Calculated properties

InAsO₄ in I4₁/a, tetragonal | DFT (LDA) | atomic volume 10.7 Å³/atom
2H-CuAlO₂ in P6₃/mmc, hexagonal | WC | atomic volume 10.0 Å³/atom; vs experiment: volume 9.99 Å³/atom (diffraction)
TiW3CN3 in Pmm2 | DFT-HSE06 | atomic volume 9.9 Å³/atom
CsBeP in P6̄m2, hexagonal | MS2 | atomic volume 24.0 Å³/atom
BaMg3La2 in P4/mmm | DFT-PBEsol | atomic volume 32.6 Å³/atom
NbNiPt in C2/c, monoclinic | N12 | atomic volume 14.3 Å³/atom
SrAl₂Sb₂ in R3̄m, rhombohedral | PET-OMat-S (machine-learned potential) | atomic volume 30.6 Å³/atom
RbYSTe in R3m, rhombohedral | PET-MAD-S 1.6 (machine-learned potential) | atomic volume 32.0 Å³/atom
CdGa₂S₄ in P4̄2m, tetragonal | DFT (LDA) | atomic volume 21.5 Å³/atom; vs experiment: CdGa2S4 (I-4): volume 22.37 Å³/atom (diffraction)
Cu₂CdGeS₂Se₂ in Fmm2, orthorhombic | PET-OMAD-S (machine-learned potential) | atomic volume 20.9 Å³/atom
Y₂ScAlN₄ in Pmmm, orthorhombic | DFT-PBEsol | atomic volume 12.4 Å³/atom
Na₂CaCd₂Te₄ in C2/m, monoclinic | MACE-MPA-0 (machine-learned potential) | atomic volume 33.5 Å³/atom